ordered NiIn0.25Ga0.25Al0.5 [Pmmm] was studied in PBE, where its mean density of states in a window of roughly ±0.2 eV centred on EF equals 0.432 states/eV per atom.
Nb5N6 [P63/mcm] was studied in r2SCAN, where its a-axis lattice constant equals 5.209 angstrom, its unit-cell parameter c equals 10.41 angstrom, its volumetric mass density equals 7.450 g/cm³, its average nearest-neighbor distance equals 2.149 angstrom, its shortest N nearest-neighbour distance equals 2.135 angstrom and its largest N–ligand distance in the first coordination shell equals 2.192 angstrom. Experiment gives Nb5N6 (P63/mcm) a = 5.193, c = 10.38 Å (diffraction).
Within rVV10, ordered Hf0.5Ti0.5NF [P-4m2] is found to have an electron effective mass m* of 3.15 m_0.
ordered MoS0.5SeTe0.5 [Pm] (uniaxial strain ∥ [010]: -1%) was studied in r2SCAN+D3(BJ), where its volume per atom equals 20.9 Å3/atom.
Within HSE06@PBE, PbSi5C6 [P3m1] is found to have a calculated bandgap energy of 0.85 eV.
Cd2HgS3 [I-4m2] was studied in PBE, where its volume per atom equals 25.9 Å3/atom.
GeSSe [P3m1] was studied in PET-OMat-S+D3(BJ) (machine-learned potential), where its lowest optical phonon frequency at Γ (imaginary shown as negative) equals 136.2 cm^-1.
ordered In0.5Al0.5P [P3m1] was studied in GW (G0W0 from PBE), where its calculated bandgap energy equals 2.11 eV. In the lab, In0.5Al0.5P (alloy, F-43m) shows a smallest direct gap of 2.69 eV (film, 5 K).
Within MEAM (force field), MnFe2 [P-3m1] (ε_biax = -1.5% in the (0001) plane) (remark: without LO-TO splitting) is found to have a highest-frequency Γ mode without LO–TO splitting of 225 cm^-1.
Within PBEsol, CuInW2O8 [C2/c] is found to have a calculated bandgap energy of 0.70 eV.
Within PBEsol, Bi3AsS3 [R3m] is found to have a hole effective mass (harmonic mean over directions) of 0.621 m_0.
Within SevenNet-0+D3(BJ) (machine-learned potential), ordered Hf0.5Zr0.5O2 [P-4m2] (ε_biax = +1% in the (001) plane) is found to have a volume per atom of 11.4 Å3/atom.
RuCo2PdSi8 [P4/mmm] (at 8 GPa) was studied in PBEsol, where its mean density of states in a window of roughly ±0.4 eV centred on EF equals 0.308 states/eV per atom.
orthorhombic BaTiO3 (uniaxial strain ∥ [001]: +0.75%) was studied in PBEsol, where its calculated bandgap energy equals 2.15 eV. As measured, unstrained BaTiO3 (tetragonal, P4mm) has a band gap of 3.3 eV.
V2NbTa2C5 [Cm] was studied in PET-MAD-S 1.6 (machine-learned potential), where its lowest optical phonon frequency at Γ (imaginary shown as negative) equals 71.89 cm^-1.
Within MACE-MPA-0 (machine-learned potential), In2AlAsSb2 [P3m1] (+0.8% biaxial strain in the (0001) plane) is found to have a volume per atom of 31.9 Å3/atom.
ordered W0.5Mo0.5N [P-3m1] was studied in PET-MAD-S 1.6 (machine-learned potential) (remark: doubtful: the cells may differ in a second way, such as a distortion that only some of them made, so their differences needn't come from the stated change), where its volume per atom equals 10.0 Å3/atom.
Fe2Ni [Fd-3m] was studied in PBEsol, where its heat of formation equals 0.20 eV atom⁻¹.
Within PBE, FeCo3Se8 [R-3] is found to have a volumetric mass density of 7.225 g/cm³, an average nearest-neighbor distance of 2.403 angstrom, an a-axis lattice constant of 8.241 angstrom, a unit-cell parameter c of 10.13 angstrom and an average nearest-neighbor distance at the 4-coordinate Se site of 2.448 angstrom.
A two-dimensional crystal of WPCl (strained +1% along both in-plane axes) was studied in PBEsol (remark: without LO-TO splitting), where its highest-frequency Γ mode without LO–TO splitting equals 397 cm^-1.
CdI2-type TiTe2 was studied in PBE+D3(BJ), where its mean density of states in a window of roughly ±0.2 eV centred on EF equals 0.474 states/eV per atom, its average electron speed at the Fermi level equals 4.568 10⁵ m/s, its Drude plasma energy ħω_p averaged over directions equals 3.483 eV, its ωp (basal plane) equals 3.932 eV, its unscreened plasma frequency along c equals 2.338 eV and its ρ × λ (directional average) equals 20.43 10⁻¹⁶ Ω m².
Within PBEsol, ordered Hf0.5Ti0.5N [P3m1] (uniaxial strain ∥ [1-100]: +1%) is found to have a ⟨ε⊥⟩ of -0.244 %.
SnPb2CGe2 [P3m1] was studied in rev-vdW-DF2, where its mean density of states in a window of roughly ±0.2 eV centred on EF equals 0.210 states/eV per atom.
Within HSE06@PBE, SrHfCO [R3m] (ε_biax = -1.6% in the (0001) plane) is found to have a calculated Eg^dir of 1.669 eV.
BiCu2Sn [Pmmn] was studied in PBE, where its volume per atom equals 21.7 Å3/atom.
B2NAs [R3m] was studied in rSCAN, where its mean density of states in a window of roughly ±0.2 eV centred on EF equals 0.022 states/eV per atom.
Within r2SCAN, PbSbAsO6 [P312] is found to have a heat of formation of -1.53 eV atom⁻¹.
WMoO4 [P-421m] was studied in PBE, where its mean density of states in a window of roughly ±0.4 eV centred on EF equals 0.277 states/eV per atom.
Within PBEsol, CaHg5 [P6/mmm] is found to have a lowest optical phonon frequency at Γ (imaginary shown as negative) of -39.89 cm^-1.
nickeline (NiAs) [P6_3/mmc] (ε_biax = -1% in the (0001) plane) was studied in PBEsol, where its lowest optical phonon frequency at Γ (imaginary shown as negative) equals 130.8 cm^-1.
ordered Hf0.5Zr0.5GeO4 [I-4m2] was studied in r2SCAN+rVV10 (remark: doubtful: it includes the strain energy of another functional's geometry), where its heat of formation equals -2.89 eV atom⁻¹.
In2O3 [P3121] (-0.5% biaxial strain in the (11-20) plane) was studied in MACE-MPA-0 (machine-learned potential), where its volume per atom equals 12.7 Å3/atom. Experiment gives unstrained In2O3 (R-3c) a volume of 12.61 Å³/atom (diffraction).